Computed values

Within r²SCAN+rVV10, Sr2GeMoO6 (P4/mmm) is found to have a bulk modulus B of 188 GPa. Within DFT (r2SCAN), SrCaSn (F-43m) is found to have a bulk modulus B of 30 GPa. the cesium thallium tin sulfide CsTl3Sn4S6 (P-1) was studied in r²SCAN+rVV10, where its bulk modulus B equals 19 GPa. Within DFT (r2SCAN), the sodium calcium gallium phosphide NaCaGa3P4 (Pmm2) is found to have a bulk modulus B of 70 GPa. the cobalt selenide Co3Se4 (C2/m) was studied in r²SCAN+rVV10, where its bulk modulus B equals 88 GPa. intermetallic Co8Ni (I4/mmm) was studied in DFT (r2SCAN), where its bulk modulus B equals 205 GPa. YZnSn (P63/mmc) was studied in DFT (PBEsol), where its bulk modulus B equals 72 GPa. La3Si6N11 (P4bm) was studied in DFT (r2SCAN), where its bulk modulus B equals 163 GPa. Fe2CoNi (Pmmm) was studied in DFT (r2SCAN), where its bulk modulus B equals 191 GPa. the tungsten boride W3B2 (Cmmm) was studied in DFT (PBEsol), where its bulk modulus B equals 351 GPa. YPd3O4 (Pm-3n) was studied in DFT (PBEsol), where its bulk modulus B equals 198 GPa. Within DFT (r2SCAN), the sodium cadmium indium sulfide NaCd2InS4 (I-42m) is found to have a bulk modulus B of 49 GPa. the magnesium titanium tantalum oxide Mg2TiTaO6 (P1) was studied in r²SCAN+U, where its bulk modulus B equals 166 GPa. Within DFT (r2SCAN), the lutetium yttrium oxide LuYO3 (P6_3/mmc) is found to have a bulk modulus B of 152 GPa. Within DFT (r2SCAN), Hf2Al3C4 (P63/mmc) is found to have a bulk modulus B of 207 GPa. Within r²SCAN+rVV10, the strontium platinum arsenide Sr4PtAs2 (I-42d) is found to have a bulk modulus B of 43 GPa. intermetallic Co3PtAl4 (P4/mmm) was studied in DFT (r2SCAN), where its bulk modulus B equals 184 GPa. Measurements on MoTe2 (P63/mmc) find a bulk modulus of 39.41 GPa (powder, synchrotron X-ray diffraction in a diamond anvil cell). Within r²SCAN+D4, 2H-MoTe2 (P63/mmc) is found to have a bulk modulus B of 37 GPa. Within DFT (r2SCAN), the copper magnesium zirconium oxide Cu2MgZrO4 (C2/m) is found to have a bulk modulus B of 132 GPa. Within DFT (r2SCAN), the neodymium actinium beryllium oxide NdAc3Be4O10 (P1) is found to have a bulk modulus B of 146 GPa. the strontium lanthanum nickel hydride SrLaNiH5 (P2_1/c) was studied in DFT (r2SCAN), where its bulk modulus B equals 43 GPa. the magnesium zinc antimonide Mg3ZnSb8 (C222) was studied in r²SCAN+rVV10, where its bulk modulus B equals 36 GPa. the bismuth cadmium telluride Bi6CdTe4 (P-3m1) was studied in r²SCAN+rVV10, where its bulk modulus B equals 33 GPa. Zn2AlSbS2 (Cmc2_1) was studied in DFT (r2SCAN), where its bulk modulus B equals 64 GPa. Sr4PdH3O3 (I4mm) was studied in r²SCAN+rVV10, where its bulk modulus B equals 78 GPa. Within r²SCAN+rVV10, CdTe2 (P-421m) is found to have a bulk modulus B of 24 GPa. Within r²SCAN+rVV10, Se11S (C2) is found to have a bulk modulus B of 21 GPa. Within r²SCAN+rVV10, CsCuHg5As4Te4Se8 (I-4) is found to have a bulk modulus B of 27 GPa. Zn2InPN4 (Pmn2_1) was studied in DFT (r2SCAN), where its bulk modulus B equals 180 GPa. the cobalt indium tin sulfide Co3InSnS2 (R-3m) was studied in DFT (r2SCAN), where its bulk modulus B equals 113 GPa. 1T'-TaTe2 (C2/m) was studied in r²SCAN+rVV10, where its bulk modulus B equals 41 GPa. the copper vanadium telluride Cu2VTe2 (R-3m) was studied in r²SCAN+rVV10, where its bulk modulus B equals 75 GPa.